First-principles data

compound  space group  case  theory  mean atomic volume [Å3/atom]  expt.
Sn2AgSe3  Immm, #71  -  r2SCAN+rVV10  24.0  -
Pt2Sc3  I4/mmm, #139  -  r2SCAN+rVV10  18.7  -
dihafnium silicide (Hf2Si)  I4/mcm, #140  -  r2SCAN meta-GGA  18.5  -
melilite-type V2ZnNa2O7  -  -  r2SCAN+rVV10  14.1  -
Ca5Sb2Te2  Cmce, #64  -  r2SCAN meta-GGA  31.6  -
rock salt tantalum mononitride  -  -  r2SCAN meta-GGA  10.6  TaN (P6/mmm): volume = 11.28 Å³/atom (diffraction)
FeCu5O8  F-43m, #216  -  r2SCAN+U  10.1  -
Zn2BaO3  Immm, #71  -  r2SCANh  13.2  -
CaMg4O10As2  P-1, #2  spin polarization neglected  r2SCAN+U  12.9  -
BiAsS3  Pnma  -  HSE06+D3  22.1  -
Sc2Ba3O6  I4/mmm, #139  -  r2SCAN meta-GGA  16.8  -
OsAs4  C2221  -  r2SCAN meta-GGA  19.0  -